At the r²SCANh level, rhombohedral AgTaO₃ (R3c) shows a unit cell dimension a of 5.516 Å and a cell length c of 13.727 Å. Experiment gives it a = 5.528, c = 13.716 Å (trigonal).
According to BLYP, mullite-type BiMn₂O₅ has a calculated smallest valence-to-conduction band separation at the same k-point of 0.85 eV. Experiment gives it a band gap of 1.2 eV (approximate value).
At the RPBE level, LiBO₂ (P2₁/c) shows a calculated energy gap of 5.3 eV. In experiments on LiBO2 (P21/c), the optical gap is 7.56 eV (vacuum-UV transmission cutoff).
At the evGW0 level, alpha-GeSe (structure relaxed with r2SCAN+rVV10) shows a calculated smallest valence-to-conduction band separation at the same k-point of 1.57 eV. When it is measured, the smallest direct gap is 1.15 eV (single crystal, room-temperature absorption).
At the MS2 level, trigonal Te (P3121) shows an average volume per atom of 33 Å³ per atom. Experimentally, it has a volume of 33.94 Å³/atom (diffraction).
According to PET-OMat, harmonic, on a structure that the potential relaxed and DFT didn't, 1T-TiSe₂ (remark: without LO-TO splitting) has a maximum zone-center phonon frequency (no LO-TO splitting) of 301 1/cm.
At the DFT-HSE06 level, B1 CdO shows a frequency of the highest optical mode at Γ with LO–TO splitting of 471 1/cm and a zone-centre longitudinal optic mode frequency of 471 1/cm. Measurements on it find a zone-centre LO phonon of 527 cm⁻¹ (cubic).
At the HSE06+D3 level, CsGdZnTe₃ (Cmcm) (remark: in its own antiferromagnetic order) shows a magnetization M of 0.0 μB/atom.
At the PBE+D3 level, AlCl₃ (C2/m) shows a calculated energy gap of 5.1 eV.
At the B3LYP level, rutile CrO₂ shows a site-resolved spin magnetic moment of Cr of 1.83 Bohr magnetons.
At the DFT-HSE06 level, Bi3FeMo2O12 (C2/c) shows a clamped-ion dielectric permittivity ε(∞) of 4.93.
At the DFT (LDA) level, alpha-KHF₂ (remark: without LO-TO splitting) shows a maximum zone-center phonon frequency (no LO-TO splitting) of 1699 1/cm. Experimentally, it has a highest zone-centre phonon of 1450 cm⁻¹ (infrared absorption between 90 and 293 K).
At the revPBE+D3 level, sursassite Mn₂Al₃Si₃O₁₁(OH)₃ (remark: D3 may have made this false) shows a site-resolved spin magnetic moment of Mn of 4.16 Bohr magnetons.
At the HSE06+D3 level, A15 Nb₃Ge shows a formation energy per atom of -0.4 eV atom⁻¹.
According to MS2, rutile MgF2 (P42/mnm) has a C33 of 207 GPa, a C44 of 55.9 GPa and a C66 of 99.7 GPa. In the lab, MgF2 (P42/mnm) shows a C33 of 201 GPa (single crystal), a C44 of 56.7 GPa (298 K, ultrasonic pulse superposition) and a C66 of 96 GPa (single crystal).
At the HSE06+D3 level, monoclinic SrCrO₄ shows a calculated smallest valence-to-conduction band separation at the same k-point of 4.46 eV.
According to BEEF-vdW, CsGdCdSe₃ (Cmcm) has an average volume per atom of 34 Å³ per atom. When CsGdCdSe3 (Cmcm) is measured, the volume is 31.48 Å³/atom (153 K, diffraction).
At the AM05 level, GdC2 (I4/mmm) shows an average volume per atom of 14 Å³ per atom.
According to DFT-r2SCAN, spinel CoCr2O4 (Fd-3m) has an energy required to separate the solid into free neutral atoms of 5.42 eV atom⁻¹.
At the MS2, Reuss's bound, as under hydrostatic pressure level, reedmergnerite (NaSi₃BO₈) shows an incompressibility of 69 GPa. Experiment gives NaSi3BO8 (P-1) a bulk modulus of 68.7 GPa (triclinic feldspar, B ordered in T1o, high-pressure powder X-ray diffraction).
According to r²SCAN-L, WTe2 (Pmn21) has a site-resolved spin magnetic moment of W of 0.00 Bohr magnetons.
According to DFT-r2SCAN, cubic BaSnO₃ has an energy required to separate the solid into free neutral atoms of 5.20 eV atom⁻¹.
At the r²SCAN-L level, phenacite-type Ge₃N₄ shows an average volume per atom of 12 Å³ per atom.
At the PBE+D3 level, osbornite (TiN) shows a unit cell dimension a of 4.206 Å. Experimentally, it has a = 4.24 Å (rock salt, 300 K).
At the PBE0 level, NaInSe₂ (R3̄m) shows a unit cell dimension a of 3.992 Å and a cell length c of 20.937 Å. In the lab, it shows a = 3.972, c = 20.89 Å (diffraction).
According to r²SCAN+D3, Sr₃Cr₂O₈ (R3̄m) has a magnetization M of 0.2 μB/atom. In the lab, Sr3Cr2O8 (monoclinic, orbitally ordered, C2/c) shows a saturation moment per atom of 0.1515 μB (single crystal, in a saturating field, 1.5 K, pulsed high-field magnetisation).
According to BEEF-vdW, Reuss's bound, as under hydrostatic pressure, K2Mg(CO3)2 (R-3m) has an incompressibility of 45 GPa. Experimentally, it has a bulk modulus of 57 GPa (single crystal, synchrotron single-crystal XRD in a diamond-anvil cell).
At the AFQMC level, KCN (Pmmn) (r2SCAN-optimized structure) shows an energy required to separate the solid into free neutral atoms of 4.83 eV atom⁻¹.
According to LAK, NbMn2 (P63/mmc) (remark: in its own antiferromagnetic order) has a magnetization M of 0.0 μB/atom.
According to DFT-r2SCAN, pyrite-type OsTe₂ has an average volume per atom of 22 Å³ per atom. When OsTe2 (Pa-3) is measured, the volume is 21.81 Å³/atom (diffraction).
According to DFT-HSE06, HgIn2Se4 (I-4) has a formation energy per atom of -0.6 eV atom⁻¹.
According to MS2, rock-salt TaC (Fm3̄m) has an incompressibility of 348 GPa. Measurements on it find a bulk modulus of 330 GPa.